{"formula": "orthorhombic Cd4SeTe3", "sg": "Pmm2", "case": "biaxially strained by -3% in the (100) plane", "xc": "WC", "calculated lowest direct bandgap [eV]": 0.396}
{"formula": "hexagonal AlBNAs", "sg": "P-6m2", "case": "under 1.5 GPa pressure", "xc": "PBE+D3", "atomic volume [A^3/atom]": 14.9}
{"formula": "tetragonal Sb2S2Te", "sg": "I4/mmm", "case": "under 1 GPa pressure", "xc": "revTPSS", "remark": "doubtful", "N(E) within ~0.2 eV of EF [states/eV per atom]": 0.126}
{"formula": "tetragonal Al2Mo", "sg": "I4/mmm", "xc": "DFT (r2SCAN)", "N(E) within ~0.2 eV of EF [states/eV per atom]": 0.860, "average Fermi velocity [10⁵ m/s]": 3.231}
{"formula": "face-centered cubic nickel", "xc": "DFT (PBE)", "atomic volume [A^3/atom]": 10.9, "lab value": "volume 10.94 Å³/atom (293 K, diffraction)"}
{"formula": "SbB2P3", "sg": "P3m1", "xc": "DFT (PBE)", "formation energy from the elements [eV atom⁻¹]": -0.07}
{"formula": "C15 Zn2Mg", "xc": "PET-MAD-S 1.6 (machine-learned potential)", "lowest zone-center optical phonon frequency (negative if imaginary) [1/cm]": 75.25}
{"formula": "4H-SnS2", "sg": "P63mc", "xc": "PBE+D3(BJ)", "C33 [GPa]": 30.77, "C44 [GPa]": 11.43}
{"formula": "tetragonal GaGe", "sg": "I-4m2", "xc": "DFT (PBE)", "N(E) within ~0.2 eV of EF [states/eV per atom]": 0.446}
{"formula": "Sn2SeTe", "case": "two-dimensional (2D) nanosheet", "xc": "LDA (VWN)", "remark": "doubtful", "calculated VBM–CBM gap [eV]": 0.59}
{"formula": "cubic AgCuNi2", "sg": "F-43m", "xc": "r2SCAN+rVV10", "N(E) within ~0.2 eV of EF [states/eV per atom]": 1.020, "average Fermi velocity [10⁵ m/s]": 2.297, "spin polarization ratio near the Fermi energy [%]": -66.17, "maximum spin magnetic moment on a single atom [μ_B]": 0.511}
{"formula": "trigonal TaNBr", "sg": "P-3m1", "case": "biaxially strained by +1.5% in the (0001) plane", "xc": "PBE+D3(BJ)", "lattice parameter a [angstrom]": 3.255, "c-axis length [angstrom]": 23.21, "ρ_calc [g/cm3]": 8.572, "avg. NN distance rNN [angstrom]": 2.345, "distance from bromine to the closest atom in its first coordination shell [angstrom]": 2.678, "longest Br–X distance (X = first-shell neighbor) [angstrom]": 3.255}
{"formula": "orthorhombic TaVO4", "sg": "Cmc2_1", "xc": "DFT (PBE)", "electron effective mass [mₑ]": 1.23}
{"formula": "orthorhombic Ge7C", "sg": "Amm2", "xc": "DFT (PBEsol)", "N(E) within ~0.2 eV of EF [states/eV per atom]": 0.145}
{"formula": "rhombohedral HfZnO3", "sg": "R3c", "xc": "DFT (PBE)", "atomic volume [A^3/atom]": 11.7}
{"formula": "rhombohedral Mn4O3S3", "sg": "R32", "xc": "HSEsol", "maximum spin magnetic moment on a single atom [μ_B]": 4.418}